Compound, Space group, Case, Theory, Remark, Result, expt.
CsLiCu2Br6, I-4m2, at 1.5 GPa, DFT-PBEsol, -, average volume per atom 25.4 Å^3/atom, -
Nb2TaCo3, "Cm, #8", -, DFT-PBEsol, -, calculated density 10.85 g cm⁻³; mean nearest-neighbour distance 2.490 Å; lattice constant a 11.95 Å; unit cell dimension b 3.394 Å; lattice constant c 8.206 Å; interaxial angle β in the conventional cell 91.72 degrees, -
InPS4, "I-4, #82", -0.75% (100) biaxial strain, DFT-PBEsol, -, lowest zone-center optical phonon frequency (negative if imaginary) 79.79 cm-1; ⟨ε_∞⟩ 6.069; directionally averaged long-wavelength refractive index 2.464, "unstrained InPS4 (I-4): refractive index 2.5125 (at 508.6 nm, along c)"
HfSiC2, "P3m1, #156", -, PET-OMat-S+D3(BJ) (machine-learned potential), without LO-TO splitting, maximum zone-center phonon frequency (no LO-TO splitting) 878 cm-1, -
CuAu-ordered Ga0.5Al0.5N, -, -, DFT-PBEsol, -, lowest zone-center optical phonon frequency (negative if imaginary) 251.5 cm-1; ⟨ε_∞⟩ 5.186; directionally averaged long-wavelength refractive index 2.277; birefringence Δn (n_e − n_o) -0.004, "Ga0.5Al0.5N (alloy, P63mc): electronic permittivity 4.4 (film, in the basal plane, infrared ellipsometry)"
MnB2, "P6/mmm, #191", -, DFT-r2SCAN, not the ground state; doubtful, average volume per atom 8.0 Å^3/atom, volume 7.92 Å³/atom (diffraction)
ordered Ca0.2Sr0.8, "R-3m, #166", -, PET-OMAD-S (machine-learned potential), without LO-TO splitting, maximum zone-center phonon frequency (no LO-TO splitting) 123 cm-1, -
CoGe, "R-3m, #166", +1% (11-20) biaxial strain, DFT-PBE, -, net spin moment 0.16 μB/atom, -
LuF3, "P-3c1, #165", +1.2% uniaxial strain parallel to [0001], PBE+D3, doubtful, reciprocal of the direction-averaged inverse hole effective mass 3.135 m_0, -
La2YScO6, "Pm, #6", -, SevenNet-l3i5 (machine-learned potential), -, lowest zone-center optical phonon frequency (negative if imaginary) 82.03 cm-1, -
AlB2-type YB2, "P6/mmm, #191", -1% uniaxial strain parallel to [11-20], PET-MAD-S 1.6 (machine-learned potential), without LO-TO splitting, maximum zone-center phonon frequency (no LO-TO splitting) 605 cm-1, -
Si2N2O, Cmc21, +2.4% uniaxial strain along [100], HSE06@PBE, -, computed lowest direct bandgap 6.363 eV, -